First-principles data

| Compound | Symmetry | System | Method | Remark | Result | lab value |
|---|---|---|---|---|---|---|
| Na3PO2S2 | Fmm2 | - | r²SCAN | - | energy of formation -1.7 eV/atom | - |
| F6SbTl | R-3 | gap: G0W0 | the Bethe-Salpeter equation (on r2SCAN's bands, from G0W0's gap) | - | calculated photon energy of the first bright exciton (counted from G0W0's gap) 6.59 eV | - |
| As2Nb2RhTc (10-1) | P2_1/m | - | PET-MAD, on structures that it relaxed and DFT didn't | on (10−1), nearest to Nb | barrier to splitting gaseous N2 by a learned potential, which relaxed the structures 0.58 eV; barrier to splitting adsorbed N2 by a learned potential, which relaxed the structures 1.53 eV; transition-state energy for splitting N2 by a learned potential, which relaxed the structures 0.58 eV; energy of N2's fragments side by side by a learned potential, which relaxed the structures -0.87 eV | - |
| BaPt2 (0001) | P6/mmm | differently terminated | GGA-PBE | - | surface energy 1.3 J/m2 | - |
| AgGaS4Zn2 | I-4 | - | HSE | - | calculated least direct gap 2.49 eV | - |
| Al2BeO4 | Fd-3m | - | r2SCAN+rVV10 | - | energy of formation -3.2 eV/atom | Al2BeO4 (Pnma): formation enthalpy -2301 kJ/mol, or -3.407 eV/atom (298 K, Kubaschewski's thermochemical tables) |
| Ni2YZr | Pmmn | - | r²SCAN | - | volume 18 Å³/atom | - |
| γ''-NbNi3 | I4/mmm | - | r²SCAN | - | net moment 0.0 μB/atom | - |
| CsO5TeV | P2_1/c | - | r²SCAN | - | volume 21 Å³/atom | - |
| PPtSb | Pbca | - | HSE06+D3 | - | energy of formation -0.7 eV/atom | - |
| GeHfRh2 | I4/mmm | - | r²SCAN | - | energy of formation -0.8 eV/atom | - |
| IrPtSi | Pnma | - | r²SCAN | - | density 15.39 g/cm³; energy above competing phases -73 meV/atom; cohesive energy 6.57 eV/atom; states at Fermi level 0.27 per eV per atom | - |